Calculated properties

Within r2SCAN, the W2MoGeSi5(010) surface (space group Cm) (4.6 Å thick film) is found to have a density of states N(E) averaged over approximately EF ± 0.2 eV of 0.509 states/eV per atom.
the HfTiO4(001) surface (space group P2/c) (7.6 Å thick film) was studied in PBEsol, where its E_surf equals 1.18 J/m2.
Within LDA, the body-centered cubic Ta(110) surface (7.0 Å thick film) (remark: doubtful: it includes the strain energy of another functional's geometry) is found to have an E_surf of 2.69 J/m2. In the lab, Ta (bcc, Im-3m) shows a mean surface energy of 2.9 J/m² (value for 0 K).
A (100)-oriented slab of Li2AgCd (~11 Å slab cut parallel to {110} of the cubic parent structure, with Mg occupying the outermost Ag sites) was studied in PBE (remark: doubtful), where its density of states N(E) averaged over approximately EF ± 0.2 eV equals 0.428 states/eV per atom.
Within r2SCAN, Ga(Sn) (site 3 of 3) in Ge5Sn3 (space group Pm) (Ga doping level: 16.7%) is found to have a density of states N(E) averaged over approximately EF ± 0.4 eV of 0.150 states/eV per atom.
Within SCAN, the B20 CoSi(001) surface (13.2 Å thick film) is found to have an electron work function of 4.61 eV. Experimentally, CoSi (P213) has a work function of 4.87 eV (polycrystal).
Within LDA, Nb3Co8 (space group C2/m) is found to have a density of states N(E) averaged over approximately EF ± 0.4 eV of 1.307 states/eV per atom, an electron spin polarization in an energy window around EF of -28.87 % and a largest single-site spin moment (m_max) of 0.769 Bohr magnetons.
Within HSE06@PBE, the (11-20) surface of SnSiC2 (space group R3m) (6.7 Å film) is found to have an ionization potential (IP) of 5.43 eV.
1T-PtSSe was studied in PBE+D3(BJ), where its density of states N(E) averaged over approximately EF ± 0.4 eV equals 0.193 states/eV per atom.
A 2D sheet of PtPdSe2TeS was studied in r2SCAN (remark: doubtful), where its electron affinity (EA) equals 3.92 eV.
Within LAK, the HfZrO4(001) surface (space group P2_1) (10.5 Å thick film) is found to have an ionization potential (IP) of 4.04 eV.
C(N) (site 2 of 4) in GeSi2N4 (space group P2_1/m) (C doping level: 6.25%) was studied in PBE, where its net spin magnetic moment per cell equals 1 Bohr magnetons and its largest single-site spin moment (m_max) equals 0.226 Bohr magnetons.
Mg6SeS5 (space group P31m) was studied in PET-MAD-S 1.6 (machine-learned potential), where its B0 equals 56 GPa.
cubic ScN was studied in r²SCAN+D3(BJ), where its B0 equals 218 GPa. In the lab, it shows a bulk modulus of 221 GPa (powder, synchrotron XRD in a diamond anvil cell to 53.9 GPa).
Pt2GeSi (space group Pmma) was studied in LDA, where its density of states N(E) averaged over approximately EF ± 0.2 eV equals 0.183 states/eV per atom.
Within RPBE, SnSiO4 (space group Cmmm) is found to have a computed band gap of 1.89 eV.
A 2D sheet of WMoS4 was studied in PBE, where its ionization potential (IP) equals 5.85 eV.
Within PET-MAD-S 1.6 (machine-learned potential), M'-type YTaO4 is found to have a cell volume per atom of 12.3 Å^3/atom. When it is measured, the volume is 12.22 Å³/atom (diffraction).
Pb substituting for Bi in AlBiFe2O6 (space group R3) (1 in 4) was studied in PBEsol, where its net spin magnetic moment per cell equals 3 Bohr magnetons and its largest single-site spin moment (m_max) equals 3.648 Bohr magnetons.
MgZn3Te4 (space group I-42m) was studied in PBEsol, where its ΔEf equals -0.49 eV per atom.
Within PBEsol, C(B) in LaB6 (space group Pm-3m) (1/24 substitution) is found to have a ΔE_sub of 1.36 eV.
Sc2GaAl2N5 (space group Imm2) was studied in LDA, where its electron effective mass equals 0.96 mₑ.
Within PET-OMat-S (machine-learned potential), TaRe (space group Cmmm) is found to have a cell volume per atom of 16.4 Å^3/atom.
Within HSE06, the (010) surface of TiSnO4 (space group Cmmm) (10.1 Å film) is found to have an ionization potential (IP) of 8.21 eV.
Within PBEsol, the rock-salt KH(110) surface (7.9 Å thick film) is found to have an extent of the slab's atomic coordinates along the surface normal of 5.773 Å and a shortest interatomic distance d_min of 2.666 Å.
MoCrC2 (space group P6_3/mmc) was studied in PBEsol, where its lattice constant a equals 2.796 Å and its c equals 10.87 Å.
Within PBEsol, the Mn2FeCo(010) surface (space group Immm) (3.9 Å thick film) (remark: doubtful) is found to have an electron work function of 4.82 eV.
Within MEAM (force field), the PdNi4(10-11) surface (space group R-3m) (6.6 Å thick film) is found to have an E_surf of 1.79 J/m2.
Within PBE, V(In)[0] (site 6 of 6) in In6AlP2As5 (space group P1) (28 atoms/cell) (remark: doubtful) is found to have a net spin magnetic moment per cell of 0.451 Bohr magnetons and a largest single-site spin moment (m_max) of 0.100 Bohr magnetons.
Within PBE, beta-Y2Si2O7 (space group C2/m) is found to have a lattice constant a of 6.914 Å, a cell length b of 9.063 Å, a c of 4.782 Å, a density of 3.920 g/cm^3, a mean distance to the closest neighbouring atom of 1.756 Å and a lattice angle β of the conventional cell of 102.0 °. Measurements on it find a = 6.873, b = 8.97, c = 4.718 Å (298 K, on the paper's own axes) and a density of 4.05 g/cm³ (keiviite, monoclinic, thortveitite group).
Within PET-OMat-S (machine-learned potential), the Zn4S3Te(11-20) surface (space group P3m1) (9.8 Å thick film) is found to have an E_surf of 0.21 J/m2.
Within SCAN, the MgZnO2(100) surface (space group Pmn2_1) (9.8 Å thick film) is found to have an electron affinity (EA) of 3.42 eV.